Simulation summary

BaZrSi3O9 in P-6c2, (11-20)-oriented surface | r²SCAN | surface energy per unit area 1.4 J/m²
La3Al2Ge2 in Immm, no spin | r²SCAN | modulus of rigidity (G) 37.5 GPa | Young's modulus 93.7 GPa
strontium calcium titanium oxide (Sr2CaTi3O9) in P4/mmm | r²SCAN | volume per atom 12 Å3/atom
barium telluride (BaTe2) in I4/mcm | AFQMC on cohesion (with the RPA's size correction) | AFQMC cohesive energy 3.62 eV per atom | relative correlation contribution to the cohesive energy 40 %
Pd5TlAs in P4/mmm | r²SCAN | net spin moment 0.0 μ_B/atom
In2O3 in Ima2, (110) surface | r²SCAN | surface energy per unit area 1.1 J/m²
Ba2CuTeO6 in I4/mmm | r²SCANh | net spin moment 0.0 μ_B/atom
ScGaO3 in Pm-3m | HSE | volume per atom 10 Å3/atom
YFe2Al intermetallic in R-3m | r²SCAN | volume per atom 16 Å3/atom
Mg3Rh5B2 in P4/mbm, (100) surface | r²SCAN | surface energy per unit area 1.9 J/m²
BiTh2N2 in I4/mmm | the RPA on the volume (on r²SCAN's orbitals) | V0 (RPA) 23.05 Å3/atom [experiment: volume 22.62 Å³/atom (diffraction)]
Cd2ZnTe2Se in Cmc21 | r²SCAN | bulk modulus 47 GPa
InGeSe3 in R-3 | G0W0 with the Wannier-Mott model (from r²SCAN) (remark: estimated for the indirect exciton, with the direct one at 1.93 eV, and with the binding by the Wannier-Mott model) | calculated optical bandgap at the G0W0/BSE level 1.56 eV
K2SiAs2 in Ibam | r²SCAN+rVV10 | theoretical density 2.94 g/cm^3 | energy above the lowest-energy combination of other phases -87 meV atom⁻¹ | energy of cohesion 3.14 eV per atom
zirconium tantalum carbide (ZrTaC2) in R-3m | r²SCAN | theoretical density 10.26 g/cm^3 | energy above the lowest-energy combination of other phases -19 meV atom⁻¹ | energy of cohesion 8.09 eV per atom | DOS at the Fermi level 0.27 per eV per atom
Al2SeS2 in I41md | r²SCAN+rVV10 | calculated electronic band gap 3.3 eV